[HSE06+D3] orthorhombic bromine (Br) in #64, at 1 GPa: atomic volume = 31.6 A^3/atom; vs experiment: Br (Cmce) at ambient pressure: volume = 32.99 Å³/atom (170 K, diffraction)
[TASK] tetragonal MnNi5P in #123: total magnetic moment per atom = 0.64 μB per atom
[PET-OMat-S (machine-learned potential)] tetragonal ScHf4Tl5 in #123: Hill-averaged shear modulus GH = 35.66 GPa, E_Hill = 93.37 GPa, c11 = 131.1 GPa, c12 = 56.65 GPa, c13 = 58.08 GPa, c33 = 126.2 GPa
[GFN1-xTB (tight binding)] tetragonal B7NP6 in #119: me* = 0.45 mₑ
[DFT (PBEsol)] trigonal PbHg2SSe2 in #156: DOS near EF (about ±0.2 eV) = 0.177 states/eV per atom
[hybrid DFT (HSE06)] hexagonal ScV2 in #191, +1% biaxial strain in the (0001) plane: atomic volume = 16.4 A^3/atom
[DFT (PBEsol)] cubic Zr6PdGa in #200: ΔEf = -0.36 eV/atom
[DFT (r2SCAN)] Zn2TiO4 in P4322, +1.5% biaxial strain in the (001) plane, other dimensions held: strain energy per atom = 5.615 meV atom⁻¹, mean biaxial stress (tension positive) = 5.525 GPa
[MACE-MPA-0+D3(BJ) (machine-learned potential)] trigonal SrZn7O8 in #156: lowest Γ-point phonon frequency excluding acoustic modes (imaginary reported as negative) = 69.04 cm^-1
[PET-MAD-S 1.6 (machine-learned potential)] tetragonal Ag5F4I in #87: atomic volume = 17.3 A^3/atom
[r2SCAN+rVV10] tetragonal ordered Sr2Zn0.5Cd0.5Sn2OS6 in #81: me* = 0.27 mₑ
[DFT (r2SCAN)] orthorhombic Hf3NbCN3 in #38: DOS near EF (about ±0.2 eV) = 0.290 states/eV per atom